First-principles data

Q: What does HSE06@PBE give for neutral V_O (next to 6 Mg) in Mg5ZnO6 [C2/m] (cell size N_atoms = 24)?
A: The theoretical widest gap near the Fermi level is 2.271 eV and the theoretical gap between filled and empty levels is 2.271 eV.

Task: estimate the DFT-LDA result for neutral As_Al (next to 2 As and 2 P) in ordered AlP0.25As0.75 [Pmm2] (cell size N_atoms = 32) (remark: doubtful).
Answer: theoretical widest gap near the Fermi level 0.301 eV

Task: estimate the PBE0@PBE result for N_O in AlOCl [Pmmn] (substituted fraction x = 1/8).
Answer: theoretical widest gap near the Fermi level 4.747 eV, theoretical gap between filled and empty levels 3.156 eV, net spin moment of the cell 1 μB and largest spin moment on one atom 0.242 μB

Task: estimate the DFT (PBE) result for Nb_Zr in m-ZrO2 (doped with 25% niobium).
Answer: theoretical widest gap near the Fermi level 2.911 eV and theoretical gap between filled and empty levels 0.044 eV
In experiments on undoped ZrO2 (P21/c), the band gap is 5.5 eV.

Q: What does mBJ give for RuSe2 [Pnnm]?
A: The theoretical widest gap near the Fermi level is 0.935 eV and the theoretical gap between filled and empty levels is 0.935 eV.
When RuSe2 (Pa-3) is measured, the band gap is 0.9 eV.

Task: estimate the HSE03 result for neutral W_Mo (next to 5 S and 1 Se) in W2Mo2S7Se [Pm] (cell size N_atoms = 24).
Answer: theoretical widest gap near the Fermi level 1.172 eV and theoretical gap between filled and empty levels 1.172 eV

Task: estimate the PBE+D3(BJ) result for Be3CS [P3m1] (under -1.2% of biaxial strain in the (0001) plane (on the ordered crystal's own axes)).
Answer: theoretical widest gap near the Fermi level 1.420 eV and theoretical gap between filled and empty levels 1.420 eV

Task: estimate the hybrid DFT (HSE06) result for TiS3 [P21/m] ((001) biaxial strain, ε∥ = -1%).
Answer: theoretical widest gap near the Fermi level 0.951 eV and theoretical gap between filled and empty levels 0.951 eV
Experiment gives unstrained TiS3 (P21/m) a band gap of 1.3 eV.

Task: estimate the r2SCAN0 result for neutral V_Zn (site 6 of 6) in ordered ZnS0.5Se0.5 [P3m1] (cell size N_atoms = 36) (remark: doubtful: the moment doesn't fit the electron count, so bands are partly filled on this k-mesh).
Answer: theoretical widest gap near the Fermi level 2.196 eV, theoretical gap between filled and empty levels 0.000 eV, net spin moment of the cell 0.999 μB and largest spin moment on one atom 0.156 μB

Q: What does HSE03 give for neutral V_O in rutile SnO2 [P42/mnm] (cell size N_atoms = 24)?
A: The theoretical widest gap near the Fermi level is 1.680 eV and the theoretical gap between filled and empty levels is 1.680 eV.
In the lab, SnO2 (P42/mnm) shows a band gap of 3.5 eV (n-type electrode).

Q: What does DFT (PBE) give for Li_Mn in a sheet of MnBr2 (doped with 8.33% lithium)?
A: The theoretical widest gap near the Fermi level is 1.524 eV and the theoretical gap between filled and empty levels is 0.000 eV.

Task: estimate the DFT (r2SCAN) result for Cl_O (site 1 of 3) in Ta2O5 [Cmmm] (doped with 10% chlorine).
Answer: theoretical widest gap near the Fermi level 3.110 eV and theoretical gap between filled and empty levels 0.000 eV
When Ta2O5 (phase not stated) is measured, the band gap is 4.0 eV (n-type).